DFT results

Calculations on WMo3Te8 (Pmm2) (+2% uniaxial strain along [100]) with rev-vdW-DF2 yield a lattice parameter a of 3.605 Å, a length of lattice vector b of 14.01 Å, a unit-cell edge length c of 6.096 Å, a mass per unit volume of 8.048 g/cc, a nearest-neighbor distance averaged over all atoms of 2.728 Å and a distance from tellurium to the closest atom in its first coordination shell of 2.727 Å.
Calculations on GaAlN2 (#156) with GW (G0W0 from PBE) yield a theoretical lowest direct bandgap of 4.061 eV.
With optB88-vdW, we obtain for TaNb3S8 (P-6m2) a formation energy of -1.3 eV/atom.
Calculations on Cu6PAs (P4/mmm) with PBEsol yield a formation energy of 0.0 eV/atom.
Calculations on SnSiO4 (#5) (uniaxial strain ε = +1.6% along [010]) with LDA yield a mean atomic volume of 16 A^3/atom.
Calculations on HfMoN2 (#187) with rSCAN yield a mean atomic volume of 11 A^3/atom.
With PBE, we obtain for Ag3Sn (#221) (remark: without LO-TO splitting) a highest Γ-point phonon frequency of 135 1/cm.
Calculations on ZnSnS2 (#6) with MACE-MPA-0 (machine-learned potential) yield a shear modulus (VRH average) of 10.71 GPa and a Hill Young's modulus EH of 29.42 GPa.
Calculations on Ni2AgSn (Fm-3m) with LDA yield a mean atomic volume of 14 A^3/atom.
With revPBE, we obtain for KCaZrNbO6 (F-43m) a theoretical Eg of 2.4 eV.
With PBE, we obtain for Ga2ScAlO6 (#146) (remark: doubtful) a direction-averaged hole mass mh (harmonic mean) of 2.205 m_0.
With PBEsol, we obtain for face-centered cubic Ti a mean atomic volume of 17 A^3/atom. As measured, Ti (P63/mmc) has a volume of 17.66 Å³/atom (diffraction).
With HSE06, we obtain for BiScO3 (Pm-3m) a theoretical Eg of 1.7 eV.
Calculations on In6PAs5 (Cm) (-4.5% biaxial strain in the (100) plane) with r2SCAN yield a mean atomic volume of 27 A^3/atom.
With r2SCAN, we obtain for TiRu3Al6 (#38) a mean atomic volume of 14 A^3/atom.
Calculations on H2ZrMoO6 (#148) with HSE06@PBE yield a theoretical lowest direct bandgap of 3.588 eV.
With HSE06@PBE, we obtain for InGaSe2 (#187) (+0.8% isotropic strain within the (0001) plane) a theoretical lowest direct bandgap of 1.090 eV.
Calculations on SiSn (#44) with PBEsol yield a mass per unit volume of 4.549 g/cc, a nearest-neighbor distance averaged over all atoms of 2.538 Å, a lattice parameter a of 4.199 Å, a length of lattice vector b of 4.250 Å, a unit-cell edge length c of 18.02 Å and a Sn-site bond length averaged over the 4 nearest neighbours of 2.650 Å.
Calculations on alpha-NaOH (#63) (-1.5% uniaxial deformation along [100], cell otherwise fixed) with PBE yield an E(ε) − E(0) of 0.639 meV/atom and a uniaxial tensile stress (negative in compression) of -1.229 GPa.
With PBEsol, we obtain for rock-salt CsCl (#225) a mean electronic dielectric constant ε∞ of 2.504. Experiment gives CsCl (Pm-3m) an electronic permittivity of 2.62 (optical frequencies).
Calculations on cubic BaTiO3 (-1.2% isotropic strain within the (111) plane) with PBE yield an E(ε) − E(0) of 4.699 meV/atom and a mean in-plane normal stress in the tension-positive convention of -4.562 GPa.
With PBEsol, we obtain for fluorite-type NiSi2 (pressure: 8 GPa) a mean atomic volume of 12 A^3/atom. Experimentally, NiSi2 (Fm-3m) at ambient pressure has a volume of 13.17 Å³/atom (diffraction).
With r2SCAN, we obtain for a two-dimensional (2D) nanosheet of O3Br an electron affinity (EA) of 7.2 eV.
Calculations on Pb2TiRuO6 (#25) with PBE yield a lattice parameter a of 3.955 Å, a length of lattice vector b of 8.020 Å, a unit-cell edge length c of 3.992 Å, a mass per unit volume of 8.647 g/cc, a nearest-neighbor distance averaged over all atoms of 2.067 Å and a distance from lead to the closest atom in its first coordination shell of 2.568 Å.